Calculated properties

SCAN+rVV10 run on Mn2InAl (P4/mmm, tetragonal) finished: theoretical band gap = 0.0 eV
LDA run on SrCa3O4 (Pm-3m), +2% biaxial strain in the (001) plane finished: theoretical band gap = 3.1 eV
BLYP run on W2Nb (Cmmm), on the lattice of W2Re finished: theoretical band gap = 0.0 eV
HISS run on NbTi5C6 (P-3m1, trigonal), uniaxially strained by +3% along [0001], zero transverse strain finished: theoretical band gap = 0.0 eV
PBEsol run on NaLiIn2O4 (I-4, tetragonal) finished: theoretical band gap = 1.6 eV
HSE06+D3(BJ) run on gallium(II) selenide (GaSe) (P63/mmc, hexagonal), starting prototype: NiAs finished: theoretical band gap = 0.0 eV [experimental value: GaSe (phase not stated): band gap = 2.05 eV (298 K)]
HISS run on Ag2In2SeS3 (Pm, monoclinic) (remark: doubtful) finished: theoretical band gap = 0.7 eV
HSEsol run on Mg5Se2Te3 (I-4m2, tetragonal) finished: theoretical band gap = 2.9 eV
AM05 run on Mg2Cd3HgTe6 (P3m1, trigonal) finished: theoretical band gap = 0.5 eV
PBEsol run on BaRaPd2O6 (P3m1, trigonal) finished: theoretical band gap = 1.5 eV
TPSSh run on Hg3ZnS3Te (R3m) finished: theoretical band gap = 0.6 eV
r2SCAN+D3(BJ) run on Li3TaO4 (I-42m), on the lattice of Li3VO4 finished: theoretical band gap = 6.3 eV [experimental value: unstrained Li3TaO4 (alloy, Fm-3m): band gap = 4.65 eV]